Calculated properties

With r²SCAN, we obtain for the barium magnesium silicide BaMg₄Si₂ (space group No. 65) a V/N of 23.7 Å3/atom.
Calculations on the rubidium zinc plutonium oxide Rb₂ZnPu₃O₁₂ (space group No. 166) with r²SCAN yield a V/N of 16.9 Å3/atom.
Calculations on the calcium rhodium zinc arsenide Ca₂Rh₅ZnAs₂ (space group No. 127) with r²SCAN yield a V/N of 16.4 Å3/atom.
Calculations on Na3Np2HfS6 (space group C2/m) with r²SCAN yield a V/N of 22.3 Å3/atom.
Calculations on intermetallic ScHf₃Cu₂ (space group No. 99) with r²SCAN yield a V/N of 18.7 Å3/atom.
With r2SCAN+rVV10, we obtain for the cesium gold chloride Cs₄AuCl₃ (space group No. 65) a V/N of 42.4 Å3/atom.
Calculations on intermetallic Ba₆PdAu (space group No. 163) with r²SCAN yield a V/N of 52.4 Å3/atom.
With r2SCAN+rVV10, we obtain for the lanthanum palladium telluride La₄PdTe₃ (space group No. 65) a V/N of 32.5 Å3/atom.
With r²SCAN, we obtain for the scandium manganese silicide ScMnSi (space group No. 129) a V/N of 16.7 Å3/atom.
With r2SCAN+U, we obtain for NaTiP₂O₇ (sodium titanium(III) diphosphate) (space group No. 14) a V/N of 12.1 Å3/atom.
With r2SCAN+U+rVV10, we obtain for the cesium rubidium vanadium chloride Cs₂RbVCl₆ (space group No. 225) a V/N of 31.8 Å3/atom.
Experimentally, C4H12Cu3N20 (P-1) has a volume of 11.03 Å³/atom (298 K, diffraction). With r2SCAN+rVV10, we obtain for C₄H₁₂Cu₃N₂₀ (space group No. 2) a V/N of 10.2 Å3/atom.
With r2SCAN+U, we obtain for the barium titanium molybdenum oxide Ba₃Ti₂MoO₉ (space group No. 12) a V/N of 13.1 Å3/atom.
Calculations on Ba3Sr2Ir (space group C2/c) with r2SCAN+rVV10 yield a V/N of 49.8 Å3/atom.
With r²SCAN, we obtain for Na₃Ba(O₂)₄ (space group No. 139) a V/N of 14.1 Å3/atom.
Calculations on FePt6In (space group P4/mmm) with r²SCAN yield a V/N of 15.4 Å3/atom.
With r²SCAN, we obtain for intermetallic Mg₈Sn₂Bi (space group No. 12) a V/N of 23.7 Å3/atom.
With r2SCAN+rVV10, we obtain for the yttrium silver tin chloride YAgSnCl₆ (space group No. 163) a V/N of 27.3 Å3/atom.
With r2SCAN+U, we obtain for SrLaNiRuO₆ (space group No. 7) a V/N of 12.2 Å3/atom.
Calculations on the rubidium chromium uranium sulfide Rb₂Cr₂US₆ (space group No. 12) with r2SCAN+rVV10 yield a V/N of 24.7 Å3/atom.
With r²SCAN, we obtain for intermetallic Ti₂MnPt₃ (space group No. 123) a V/N of 15.2 Å3/atom.
Calculations on C₁₁H₁₉NO₈ (space group No. 4) with r2SCAN+rVV10 yield a V/N of 8.2 Å3/atom.
With r2SCAN+rVV10, we obtain for GdPSeS₃ (space group No. 2) a V/N of 24.9 Å3/atom.
With r²SCAN, we obtain for intermetallic BaAgGa₂Al (space group No. 119) a V/N of 22.9 Å3/atom.
With r²SCAN, we obtain for the calcium nickel gallium phosphide Ca₂Ni₇GaP₃ (space group No. 119) a V/N of 13.7 Å3/atom.
With r²SCAN, we obtain for HfPtAu (space group I4mm) a V/N of 17.7 Å3/atom.
With r²SCAN, we obtain for intermetallic ScFeAl (space group No. 74) a V/N of 16.2 Å3/atom.
Calculations on RbHgICl₂ (space group No. 59) with r2SCAN+rVV10 yield a V/N of 31.9 Å3/atom.
With r²SCAN, we obtain for intermetallic SrPd₃Au₉ (space group No. 12) a V/N of 18.6 Å3/atom.
Calculations on the cesium rubidium vanadium oxide CsRbV₂O₆ (space group No. 15) with r²SCAN yield a V/N of 19.7 Å3/atom.
With r2SCAN+rVV10, we obtain for the gallium bismuth arsenide Ga₂BiAs (space group No. 115) a V/N of 26.8 Å3/atom.
With r²SCAN, we obtain for Sc2Rh2Au (space group P4/mbm) a V/N of 17.4 Å3/atom.